First-principles data

ScAl(BO3)2 (space group R-3) was studied in r2SCAN meta-GGA, where its volume equals 8.9 Å³/atom.
CaLaFeWO<sub>6</sub> (space group P1) was studied in r2SCAN+U, where its volume equals 12.5 Å³/atom.
4H-BaRuO3 (space group P63/mmc) (no spin) was studied in r2SCAN meta-GGA, where its volume equals 13.5 Å³/atom. In experiments on BaRuO3 (R-3m), the volume is 13.78 Å³/atom (diffraction).
Ga<sub>2</sub>GeO<sub>5</sub> (space group Pnnm) was studied in r2SCAN meta-GGA, where its volume equals 12.3 Å³/atom.
Within r2SCAN meta-GGA, hexagonal Mn<sub>3</sub>Sn (space group P6<sub>3</sub>/mmc) is found to have a volume of 16.5 Å³/atom. In experiments on Mn3Sn (P63/mmc), the volume is 15.77 Å³/atom (diffraction).
Sr<sub>3</sub>CuRhO<sub>6</sub> (space group C2/c) was studied in r2SCAN meta-GGA, where its volume equals 13.6 Å³/atom.
AgMg<sub>2</sub>InTe<sub>4</sub> (space group I-4) was studied in r2SCAN+rVV10, where its volume equals 33.4 Å³/atom.
CdSbAs (space group C2) was studied in r2SCAN+rVV10, where its volume equals 28.0 Å³/atom.
YAlS<sub>3</sub> (space group Ama2) was studied in r2SCAN+rVV10, where its volume equals 25.3 Å³/atom.
Within r2SCAN meta-GGA, Rb<sub>2</sub>LiRuH<sub>6</sub> (space group P-3m1) is found to have a volume of 15.6 Å³/atom.
V<sub>8</sub>O (space group P4<sub>2</sub>/mnm) was studied in r2SCAN meta-GGA, where its volume equals 12.4 Å³/atom.
Within HSE06 hybrid DFT, Ba<sub>2</sub>SnS<sub>4</sub> (space group P2<sub>1</sub>/c) is found to have a volume of 29.4 Å³/atom. Experimentally, Ba2SnS4 (Pna21) has a volume of 29.54 Å³/atom (diffraction).
Within r2SCAN meta-GGA, chalcopyrite lithium selenoindate is found to have a volume of 26.3 Å³/atom.
Within HSEsol, Cd2TeSe (space group P-4m2) is found to have a volume of 30.9 Å³/atom.
Within r2SCAN meta-GGA, CuBeGaSe<sub>3</sub> (space group Cm) is found to have a volume of 20.2 Å³/atom.
CaTb<sub>3</sub>Mn<sub>4</sub>O<sub>12</sub> (space group Pm) was studied in r2SCAN meta-GGA, where its volume equals 11.0 Å³/atom.